DFT results

[r2SCAN] La2AuIn8 (#123): volume = 26.2 A^3/atom
[r2SCAN] Cs7Au4F (C2/m): volume = 46.4 A^3/atom
[r2SCAN] Ca2YRuO6 (#7): volume = 12.6 A^3/atom
[r2SCAN] Ni3Zn3Ge (#166): volume = 13.0 A^3/atom
[r2SCAN] LaCuP (#194): volume = 20.0 A^3/atom
[r2SCAN] La2Ir4AuAs3 (#115): volume = 19.0 A^3/atom
[r2SCAN+rVV10] KIn3I8 (C2/m): volume = 46.3 A^3/atom
[r2SCAN] Y6Ru5Rh (Immm): volume = 19.6 A^3/atom
[r2SCAN] LaAcAg2Ge2 (#164): volume = 25.2 A^3/atom
[r2SCAN] La6CrSn2S14 (#1): volume = 24.4 A^3/atom
[r2SCAN+rVV10] C5H8N6OS2 (#2): volume = 10.6 A^3/atom; vs experimental value: volume = 11.32 Å³/atom (293 K, diffraction)
[r2SCAN] K3Pu2O5F2 (#139): volume = 17.1 A^3/atom